compound & space group & system & experiment & functional & remark & magnetic moment [μB/atom] \\
\hline
Cu2CoAl3 & P4/mmm, No. 123 & - & - & LDA (VWN) & - & 0.0 \\
CoFCl & P2_1/m, No. 11 & up-up-down-down spin configuration & - & HSE06 & - & 0.0 \\
PuIr2Si2 & P4/nmm, No. 129 & ε_[110] = +2.25%, uniaxial & - & HSE06 & not the ground state & 1.0 \\
NdAlSi2 & P-3m1, No. 164 & under biaxial strain of +0.8% in the (0001) plane & - & HISS & - & 0.8 \\
Hf2TiCrN4 & Pmm2, No. 25 & under biaxial strain of +1.6% in the (100) plane & - & HSE06 & - & 0.4 \\
FeO2I & C2/m, No. 12 & - & - & PBEsol & - & 0.0 \\
Ru2MoAl7Co & Cm & - & - & HISS & - & 0.2 \\
CaRuPb2O6 & R3, No. 146 & 43% unlike-species pairs, R3 ordering & - & r2SCAN+rVV10 & - & 0.2 \\
Ta3FeNi & Cmme, No. 67 & - & - & vdW-DF2 & - & 0.3 \\
V2SSe3 & Pmm2, No. 25 & - & - & rVV10 & - & 0.3 \\
Sr2FeTaO6 & P4/mmm, No. 123 & under biaxial strain of +2% in the (001) plane & - & PBEsol & - & 0.4 \\
L10 NiPt & - & +1.5% [001]/[100] shear strain & unstrained Ni0.5Pt0.5 (alloy, Fm-3m): saturation moment per atom = 0.22 μB (average moment per atom) & HSE06 & doubtful: the cells may be in different spin or electronic states, so their differences needn't come from the stated change & 0.8 \\
NbMnPd6 & P4/mmm, No. 123 & - & - & LDA & - & 0.6 \\
CsErCdSe3 & Cmcm, No. 63 & - & - & PBEsol & - & 0.5 \\
Co3AgCu4 & Cm, No. 8 & - & - & PBEsol & - & 0.6 \\
MnFe2PdCo2 & P4mm, No. 99 & - & - & rVV10 & - & 2.1 \\
Fe2PtAl3 & P4/mmm, No. 123 & +2% strain along [100], no Poisson relaxation & - & r2SCAN & - & 0.6 \\
C8H5NiS5 & P2_1, No. 4 & P = 6 GPa & - & rVV10 & - & 0.0 \\
CrTi2Te4 & C2/m, No. 12 & up-up-down magnetic order & - & BEEF-vdW & - & 0.2 \\
Ta2Co12AlGa & I4/mmm, No. 139 & - & - & MVS & - & 0.7 \\
Mg2NiCd & Fm-3m & on the lattice of Mg2NiCu & - & PBEsol & - & 0.0 \\
NdNi4Si & Cmmm, No. 65 & - & - & MS-PBEl & - & 0.5 \\
FeCuSe3 & R-3 & - & - & TASK & - & 0.0 \\
bcc Fe & Im-3m, No. 229 & under biaxial strain of +3% in the (110) plane & unstrained Fe (Im-3m): saturation moment per atom = 2.2 μB (bulk) & r2SCAN & - & 2.7 \\
TiCoIrPt & P4_222, No. 93 & - & - & r2SCAN+rVV10 & - & 0.5 \\
YLuCr2O8 & I-4m2 & spins ferromagnetic & - & PBEsol & - & 0.2 \\
Co3Ni3Cu & Cm, No. 8 & - & - & GAM & - & 1.0 \\
WV2S4Se2 & P-6m2, No. 187 & - & - & mBEEF & - & 0.2 \\
Ru2FeAl & Fm-3m, No. 225 & ferromagnetic alignment & - & PBEsol & - & 0.8 \\
MnTiVSe4 & Cm & spins parallel & - & r2SCAN & doubtful: the run may have ended in a false, metastable or unconverged electronic or spin state & 0.6 \\
AgNi3Cu2 & P-3m1, No. 164 & with the lattice vectors of CoNi3Cu2 & - & HSEsol & - & 0.4 \\
DyCsSe2 & R-3m & on the lattice of DyTlSe2 & - & AM05+U & doubtful: the cells may be in different spin or electronic states, so their differences needn't come from the stated change & 1.2 \\